First-principles data

compound & space group & case & functional & remark & calculated lowest direct bandgap [eV] & expt. \\
\hline
SiO$_2$ & #9 & (010) facet, 8.8 Å thick layer & PBE & - & 1.701 & bulk SiO2 (P42/mnm): optical gap 8.75 eV (single crystal, 290 K, optical absorption threshold) \\
LiCl & #186 & (11$\bar{2}$0) facet, 7.9 Å thick layer & HSE06+D3(BJ) & - & 7.149 & bulk LiCl (rock salt, Fm-3m): band gap 9.4 eV (mostly low-temperature values) \\
Ruddlesden–Popper Cs$_2$CdCl$_4$ & - & (100) facet, 8.1 Å thick layer & PBE & - & 3.365 & - \\
wurtzite CdO & #186 & - & HSE06 & - & 1.122 & CdO (cubic, Fm-3m): smallest direct gap 2.27 eV \\
Sr$_2$NI & #166 & (11$\bar{2}$0) facet, 4.0 Å thick layer & PBEsol & - & 1.077 & - \\
InAlP$_2$ & #31 & - & r2SCAN & - & 1.922 & Al0.5In0.5P (alloy, F-43m): smallest direct gap 2.61 eV (film, 6e+17 carriers per cm³, p-type cladding layer in laser structure, photoreflectance) \\
Cd$_2$As$_2$O$_7$ & - & (110) slab, ~11 Å thick, outermost O replaced by Se & PBE0@PBE & - & 3.560 & - \\
hexagonal CdTe & #186 & (10$\bar{1}$0) facet, 11.9 Å thick layer & LDA & - & 1.165 & CdTe (wurtzite, P63mc): band gap 1.53 eV (nanostructure, micro-photoluminescence) \\
Ta$_2$O$_5$ & #65 & (010) facet, 19.7 Å thick layer & PBEsol & - & 1.890 & bulk Ta2O5 (Amm2): band gap 4.0 eV (powder, diffuse reflectance) \\
wurtzite AlN & #186 & (11$\bar{2}$0) facet, 6.3 Å thick layer & HSE06@PBE & - & 4.028 & bulk AlN (P63mc): band gap 6.02 eV (298 K, direct) \\
GaAlAs$_2$ & #160 & (11$\bar{2}$0) facet, 4.0 Å thick layer & r2SCAN & - & 2.264 & - \\
rutile TiO2 & P42/mnm & (100) surface, 4.6 Å film & PBEsol & - & 3.271 & bulk TiO2 (rutile, P42/mnm): smallest direct gap 3.2 eV \\
BiSbS$_3$ & #11 & atomically thin sheet, 3 ML & PBE+D3(BJ) & - & 0.620 & - \\
Pb$_3$SeTe$_2$ & #164 & (10$\bar{1}$0) facet, 11.6 Å thick layer & PBEsol & - & 0.471 & - \\
α-LiSiNO & - & - & HSE06@PBE & - & 6.857 & - \\
AgCuAs2S2 & Pmn21 & (100) surface, 7.8 Å film & PBE & doubtful: the gap is so narrow that the bands may be crossed or inverted & 0.093 & - \\